Calculated properties

Calculations on calcium niobium vanadium oxide (CaNbVO6) in P-1, triclinic (P-1 configuration, 33% heteroatomic pairs) with DFT-PBEsol (remark: doubtful: it relaxed to a cell whose proportions differ from the given one's by over 8%) yield a median of the energy distribution of optical transitions of 6.649 eV and an energy per atom referenced to the Cm atomic arrangement of -8.067 meV/atom. Calculations on PtTi in Pnma with PET-OMAD-S (machine-learned potential) yield a mean atomic volume of 15.2 Å³/atom. When PtTi (Pm-3m) is measured, the volume is 16.26 Å³/atom (diffraction). Calculations on rubidium sodium phosphide (RbNa2P) in R3m, rhombohedral with DFT-HSE06 yield a theoretical density of 2.070 g/cm³, an average nearest-neighbor distance of 3.006 Å, a unit cell dimension a of 4.962 Å, a c-axis lattice parameter of 18.33 Å and a ⟨d⟩ from the Rb site to its 11 NNs of 3.794 Å. With DFT (LDA), we obtain for vacancy-ordered double perovskite Rb2SeBr6 (remark: doubtful) a directional harmonic mean hole mass ⟨1/mh*⟩⁻¹ of 1.133 m0. With DFT-r2SCAN, we obtain for Zn5Hg3S6Se2 in P3m1, trigonal (remark: doubtful: the cell may not be fully relaxed) a shortest Se–neighbor distance in the first coordination shell of 2.435 Å and a longest Se bond length in the first coordination shell of 2.625 Å. With r2SCAN+D3(BJ), we obtain for Zr2TiPtSe8 in P2/m (at 1 GPa) a unit cell dimension a of 6.250 Å, a unit-cell parameter b of 3.696 Å, a c-axis lattice parameter of 11.91 Å, a theoretical density of 6.382 g/cm³, an average nearest-neighbor distance of 2.574 Å and a shortest Zr–neighbor distance in the first coordination shell of 2.637 Å. With DFT-PBEsol, we obtain for D019 Co3Mo ((0001) plane strained biaxially by +0.5%) a near-Fermi-level density of states (DOS, window half-width ≈ 0.2 eV) of 0.828 states/eV per atom, a spin polarization near the Fermi level of -0.94 %, a largest single-site spin moment (m_max) of 0.315 μ_B, a strain energy Es of 0.986 meV/atom and a mean in-plane normal stress in the tension-positive convention of 2.921 GPa. With DFT-r2SCAN, we obtain for NbW4Mo in C2/m a Debye temperature ΘD from the average sound velocity of 391.3 K.